* Ta3Cu5 in P4/mmm, +2.4% biaxial strain in the (001) plane: LDA (VWN) electronic density of states near the Fermi level (within about 0.2 eV) 0.957 states/eV per atom
* SO2 in Ima2: PET-MAD-S 1.6 (machine-learned potential) volume 23 Å³ per atom [measured: SO2 (Aea2): volume = 18.45 Å³/atom (143 K, diffraction)]
* BTl3Al3Sb7 in R3m: r2SCAN volume 31 Å³ per atom
* molybdenum arsenide MoAs2 in C2/m, +2% biaxial strain in the (010) plane, other dimensions held: r2SCAN mean nearest-neighbour (NN) spacing 2.581 Å, minimum distance from Mo to its nearest neighbors 2.606 Å, largest Mo–ligand distance in the first coordination shell 3.327 Å
* lithium niobate-type MgTiO3, +1% biaxial strain in the (0001) plane: r2SCAN+rVV10 (remark: doubtful) CBM effective mass 1.92 m₀
* Nb-Au compound NbAu2 in Fd-3m: PBEsol volume 18 Å³ per atom [measured: NbAu2 (P6/mmm): volume = 16.89 Å³/atom (diffraction)]
* CaZn2S3 in C2/m: PBEsol volume 18 Å³ per atom
* calcium manganese sulfide Ca2MnS3 in P-3m1, on the lattice of Ca2MgS3: LDA+U calculated bandgap energy 1.5 eV
* Ti-Au compound TiAu4 in C2/m: PBEsol electronic density of states near the Fermi level (within about 0.2 eV) 0.443 states/eV per atom, structural energy difference relative to the I4/m form 57.90 meV/atom
* sodium gallium telluride NaGaTe2 in P-4m2, -1% biaxial strain in the (001) plane: HLE17 median optical transition energy E_med 4.862 eV
* sodium lithium copper fluoride NaLiCuF6 in P-31c: PBEsol+U (remark: doubtful: the average over energy may be far from the value at the Fermi level itself, and can even change the other way) electronic density of states near the Fermi level (within about 0.4 eV) 0.548 states/eV per atom
* BaSr2MgBi2O in I4mm: r2SCAN formation energy -1.4 eV per atom
* Cd4SSe2Te in I-42m: r2SCAN-L volume 30 Å³ per atom
* InAlPAs in Pmm2, at 1.5 GPa: PBEsol CBM effective mass 0.30 m₀
* PtAgIr6 in P4/mmm: r2SCAN+SOC electronic density of states near the Fermi level (within about 0.2 eV) 1.346 states/eV per atom
* 2H-NbS2, started as trigonal prismatic (2H): MACE-MPA-0 (machine-learned potential) (remark: doubtful: it includes the strain energy of another functional's geometry) formation energy -1.0 eV per atom [measured: NbS2 (phase not stated): formation enthalpy = -356 kJ/mol (298.15 K)]
* Ga2B2NAs3 in Amm2: HSE06 formation energy 0.2 eV per atom
* manganese gallium germanide MnGaGe in P4/nmm, spins alternating (110) planes: PBEsol volume 15 Å³ per atom
* Tl2SiSTe2 in I4mm: PET-OMat-S (machine-learned potential) formation energy -0.1 eV per atom
* Ruddlesden-Popper Sr2SnO4 in I4/mmm: vdW-DF-C09 formation energy -2.6 eV per atom
* HfW3C2N2 in C2/m: MS-PBEl electronic density of states near the Fermi level (within about 0.2 eV) 0.217 states/eV per atom
* indium aluminum selenide InAlSe3 in Cmc2_1: rev-vdW-DF2 CBM effective mass 0.14 m₀
* lanthanum aluminum oxide LaAlO in P4/nmm, -1% biaxial strain in the (001) plane: HSE06 electronic density of states near the Fermi level (within about 0.2 eV) 0.382 states/eV per atom
* Ba-Pt-Pb compound BaPtPb in P2_13: PET-MAD-S 1.6 (machine-learned potential) (remark: without LO-TO splitting) highest Γ-point phonon frequency 148 cm⁻¹
* cadmium mercury selenide CdHg3Se4 in R3m: vdW-DF2 VRH shear modulus G 10.21 GPa, Hill-averaged Young's modulus 27.87 GPa, elastic stiffness coefficient c11 51.83 GPa, elastic stiffness coefficient c12 27.32 GPa, elastic stiffness coefficient c13 23.70 GPa, elastic stiffness coefficient c33 55.05 GPa
* ScCrB4 in Cmmm: r2SCAN volume 9 Å³ per atom
* indium manganese tin sulfide In2MnSn2S6 in C2/m: MACE-MPA-0 (machine-learned potential) volume 24 Å³ per atom
* Cs-K-In-Bi compound CsKInBi in R3m, at 1 GPa: LDA calculated minimum direct band gap 0.754 eV
* Hf-Pd compound HfPd8 in I4/mmm, +2% uniaxial strain along [001]: HSE06 electronic density of states near the Fermi level (within about 0.2 eV) 0.634 states/eV per atom, strain energy per atom 1.183 meV/atom, applied uniaxial stress (σ > 0 for tension) 1.288 GPa
* Al6SbAs5 in R3: PBEsol transverse sound velocity v_t of the polycrystalline aggregate 3.067 km s⁻¹, θ_D from elastic constants 353.1 K
* TaSn2SSe5 in P3m1, -2.25% biaxial strain in the (0001) plane, other dimensions held: HSE06+D3(BJ) electronic density of states near the Fermi level (within about 0.2 eV) 0.183 states/eV per atom
* W2Mo2SSe7 in P3m1, +1.5% biaxial strain in the (0001) plane: LDA (remark: doubtful: the gap is so narrow that the bands may be inverted) CBM effective mass 0.65 m₀